triclinic titanium niobium oxide (TiNb2O7) (space group #1) was studied in HSE06 hybrid DFT, where its calculated band gap Eg equals 3.70 eV.
Within TASK, rhombohedral NaY2InS4 (space group #166) is found to have a calculated band gap Eg of 2.61 eV.
monoclinic HgSe2 (space group #15) was studied in r2SCAN+rVV10, where its calculated band gap Eg equals 0.00 eV.
Within DD-RSH-CAM with spin-orbit coupling, Al2Ti2GeO9 (space group R-3c) is found to have a calculated band gap Eg of 5.99 eV.
Within HSE06 hybrid DFT, NbV3O4(AsO4)4 (space group P4) is found to have a calculated band gap Eg of 3.45 eV.
Within HSE06 hybrid DFT, orthorhombic ZnGa2As2S (space group #44) is found to have a calculated band gap Eg of 1.85 eV.
orthorhombic CdZnSb2 (space group #19) was studied in HSE06 hybrid DFT, where its calculated band gap Eg equals 0.51 eV.
Within r2SCAN meta-GGA, orthorhombic Li2In3Si2As (space group #44) is found to have a calculated band gap Eg of 0.55 eV.
triclinic CsIn5(TeO3)4Br8 (space group #1) was studied in r2SCAN+rVV10, where its calculated band gap Eg equals 3.64 eV.
Within r2SCAN+U, monoclinic rhodium vanadate (RhVO4) (space group #9) (nonmagnetic calculation) is found to have a calculated band gap Eg of 0.65 eV.
Within r2SCANh, orthorhombic zinc tellurite (ZnTeO3) (space group #62) is found to have a calculated band gap Eg of 4.41 eV.
Tc6RuPt (space group P-6m2) was studied in r2SCAN meta-GGA, where its calculated band gap Eg equals 0.00 eV.
orthorhombic PtSnO4 (space group #31) was studied in HSE06 hybrid DFT, where its calculated band gap Eg equals 3.16 eV.
Within HSE06 hybrid DFT, monoclinic Rb4Hg3Zn3Ge2Se12 (space group #15) is found to have a calculated band gap Eg of 1.82 eV.
monoclinic SbICl2 (space group #14) was studied in HSE06+D3, where its calculated band gap Eg equals 3.56 eV.
Within HSE06+D3, monoclinic Si6Sb3As (space group #6) is found to have a calculated band gap Eg of 0.40 eV.
Within HSE06 hybrid DFT, InAlF4 (space group Pmc21) is found to have a calculated band gap Eg of 3.29 eV.
MgBe7Te8 (space group F-43m) was studied in HSE06 hybrid DFT, where its calculated band gap Eg equals 2.73 eV.
Within HSE06 hybrid DFT, trigonal Au3BS3 (space group #164) is found to have a calculated band gap Eg of 1.53 eV.
Within r2SCAN+rVV10, rhombohedral Ag2Pb2Te3 (space group #166) is found to have a calculated band gap Eg of 0.97 eV.
Within r2SCANh, tetragonal Cu2CdTiTe4 (space group #121) is found to have a calculated band gap Eg of 1.06 eV.
Within r2SCAN+rVV10, triclinic Zn2Ga9AlSiAs2Te11Se2 (space group #1) is found to have a calculated band gap Eg of 1.11 eV.
triclinic Ta3V5O20 (space group #1) was studied in r2SCAN+U, where its calculated band gap Eg equals 2.04 eV.
Within r2SCAN+rVV10, rhombohedral Ge4Se3S (space group #160) is found to have a calculated band gap Eg of 0.49 eV. As measured, GeS0.25Se0.75 (alloy, Pnma) has a band gap of 1.27 eV (nanostructure, diffuse reflectance).